Simulation summary

With DFT (r2SCAN), we obtain for Cu2Mn2AsSb [P4mm] (remark: not the ground state) an electronic DOS in a window of about ±0.2 eV centered on the Fermi energy of 0.465 states/eV per atom, a near-EF spin polarization of -36.07 % and a maximum spin magnetic moment on a single atom of 3.961 μ_B.
Calculations on TiMo2ReS8 [Pmm2] (+1% biaxial strain in (010), no Poisson relaxation) with DFT (LDA) yield an electronic DOS in a window of about ±0.4 eV centered on the Fermi energy of 0.450 states/eV per atom.
Calculations on a sheet of Li3InGa2S6 with r²SCAN+rVV10 yield a valence band maximum below the vacuum level of 7.25 eV.
In the lab, PbTiO3 (tetragonal perovskite, P4mm) shows a bulk modulus of 88 GPa (single crystal, Brillouin light scattering). With vdW-DF-C09, we obtain for cubic PbTiO3 [Pm-3m] (starting from the Pm-3m structure) a bulk modulus B of 194 GPa.
With PET-MAD-S 1.6 (machine-learned potential), we obtain for MoTaN2 [P-6m2] a formation energy from the elements of -0.73 eV per atom.
With DFT-PBEsol, we obtain for Ag3Bi3AuSb [Pmm2] (on the lattice of Ag3In3AuSb) an avg. NN distance rNN of 2.885 Å and an average distance from the Bi site to the atoms in its nearest-neighbour shell of 3.102 Å.
With DFT (r2SCAN), we obtain for Co2AlO4 spinel a maximum spin magnetic moment on a single atom of 2.829 μ_B.
Calculations on GeSi7 [P-43m] with PET-OMat-S (machine-learned potential) yield a minimum optical phonon frequency ω_min at the Γ point (imaginary modes negative) of 125.7 cm⁻¹.
With DFT (LDA), we obtain for a sheet of BiSbS3 a computed bandgap of 0.76 eV.
Calculations on Cu7Zn [P2/m] (-3% [100] uniaxial strain) with DFT-PBEsol (remark: doubtful) yield a strain energy of 5.222 meV per atom.
With WC, we obtain for BaCa2PbS [P4/mmm] a stiffness matrix element C44 of 12.56 GPa.
With MACE-MPA-0 (machine-learned potential), we obtain for PbZrO3 [P4mm] ((001) in-plane biaxial strain of +1.5%) a minimum optical phonon frequency ω_min at the Γ point (imaginary modes negative) of -70.78 cm⁻¹.
In the lab, unstrained Cs2PtC2 (P-3m1) shows a volume of 28.71 Å³/atom (diffraction). Calculations on Cs2PtC2 [P-3m1] ((10-10) in-plane biaxial strain of -2.25%) with DFT-PBE yield a volume of 29.2 Å^3/atom.
With DFT-PBE, we obtain for Sc2ZrN2S2 [P-6m2] (with the lattice vectors of In2ZrN2S2) an avg. NN distance rNN of 2.415 Å and a mean bond length between the Sc site and its 7 nearest neighbours of 2.607 Å.
With DFT (LDA), we obtain for LiZrNbCo [Pmm2] an electronic DOS in a window of about ±0.2 eV centered on the Fermi energy of 0.895 states/eV per atom.
Calculations on NaYAsBr [R3m] (at 4 GPa) with GW (G0W0@PBE) yield a computed bandgap of 2.58 eV.